Computed values

HSE12s predicts that scheelite LuVO₄ (under 5 GPa pressure) has a lowest zone-center optical phonon frequency (negative if imaginary) of 121.1 cm⁻¹.

PBEsol gives tetragonal IrPd₂NiGe₂ in P4̄m2, #115 a bulk resistivity at room temperature of 20.9 uOhm cm.

optPBE-vdW predicts that monoclinic Ga₂Al₃O₈ in C2/m, #12 has a D(E) averaged from about 0.4 eV below to about 0.4 eV above EF of 0.406 states/eV per atom.

LDA predicts that rhombohedral ScI₃ in R3̄, #148 ((0001) in-plane biaxial strain of +3%, no out-of-plane cell relaxation) has a ΔE vs. the undeformed cell of 7.847 meV per atom and an average of the two in-plane principal stresses (tension taken as positive) of 1.133 GPa.

LDA gives cubic BTaO₄ in F4̄3m, #216 a volume of 17.9 Å³/atom. Experiment gives BTaO4 (I41/amd) a volume of 8.82 Å³/atom (diffraction).

r2SCAN+D3(BJ) gives 1T-SiTe₂ (-2% [112̄0] uniaxial strain) an average strain perpendicular to the loading direction of 0.704 %.

HSE06 predicts that tetragonal Pb₅Sb₂OTe in P4/mmm, #123 has a calculated bandgap energy of 0.00 eV.

r2SCAN gives BaAl2SiSn in P3m1 a D(E) averaged from about 0.2 eV below to about 0.2 eV above EF of 0.195 states/eV per atom, a ħω_p (directional average) of 1.985 eV, a ħω_p,ab of 2.298 eV, an intraband plasma frequency ωp (E ∥ c) of 1.121 eV, a ρ × λ (directional average) of 60.10 10⁻¹⁶ Ω m² and a resistivity–mean free path product in the basal plane of 47.05 10⁻¹⁶ Ω m².

PBEsol predicts that Rh5Co in P4/mmm (at 3 GPa) has a D(E) averaged from about 0.4 eV below to about 0.4 eV above EF of 1.359 states/eV per atom, a highest phonon frequency at q = 0 for the cell used in the calculation of 262.5 cm⁻¹ and a largest single-site spin moment (m_max) of 1.521 μB.

r2SCAN predicts that C54 TiSi₂ in Fddd, #70 (-3.6% (001) biaxial strain) (remark: without LO-TO splitting) has an ω_max(Γ) of 452 cm⁻¹.

HSE06 predicts that orthorhombic Cs₂Ag₂ZnHgSe₄ in C222, #21 has a density of 6.134 g/cm3, an average nearest-neighbour interatomic distance of 2.858 angstrom, a cell parameter a of 6.219 angstrom, a cell length b of 14.94 angstrom, a c lattice constant of 6.198 angstrom and a Hg–neighbour distance averaged over the 8 closest atoms of 2.960 angstrom.

PBEsol gives tetragonal YZn₆Sb in P4/mmm, #123 (at the lattice parameters of YPd₆Sb) a D(E) averaged from about 0.2 eV below to about 0.2 eV above EF of 0.468 states/eV per atom.

r2SCAN gives InGa4As2Sb3 in Imm2 a formation enthalpy of -0.28 eV per atom.

PBEsol+D3 predicts that trigonal BaSr₂As₂ in P3̄m1, #164 has a me* of 0.54 m₀.

r2SCAN predicts that K2Be2PAs in P-6m2 has an orientationally averaged effective hole mass (harmonic average) of 0.367 m₀.

PBEsol predicts that B3AlAsSb3 in R3m has a bulk modulus B0 of 78 GPa.

PBEsol gives rhombohedral InAl₄NAs₄ in R3m, #160 a lowest zone-center optical phonon frequency (negative if imaginary) of 23.98 cm⁻¹.

r2SCAN gives trigonal In₂B₄As₃Sb₃ in P3m1, #156 a formation enthalpy of 0.20 eV per atom.

PBEsol predicts that monoclinic InGaAl₂Sb₃As in Cm, #8 has a formation enthalpy of -0.14 eV per atom.

HSE06 gives monoclinic Na₂ZnGeSeS₃ in Cm, #8 (at the lattice parameters of Na₂ZnSnSeS₃) a calculated bandgap energy of 2.04 eV.

r2SCAN gives cubic IrIn₂ in Fm3̄m, #225 a cell parameter a of 6.360 angstrom, a density of 10.89 g/cm3 and an average nearest-neighbour interatomic distance of 2.754 angstrom.

r2SCAN+SOC predicts that monoclinic Al₂Ga₂N₃As in Cm, #8 has a D(E) averaged from about 0.4 eV below to about 0.4 eV above EF of 0.036 states/eV per atom and an energy of mixing ΔE_mix (reference states: Ga₄N₃As and Al₄N₃As, both in space group Cm) of -29.50 meV per atom.

PBEsol predicts that trigonal GaGeO₃ in P3̄1m, #162 has a volume of 12.5 Å³/atom.

r2SCAN+SOC predicts that tetragonal HfNbRh₆ in P4/mmm, #123 has a volume of 14.7 Å³/atom.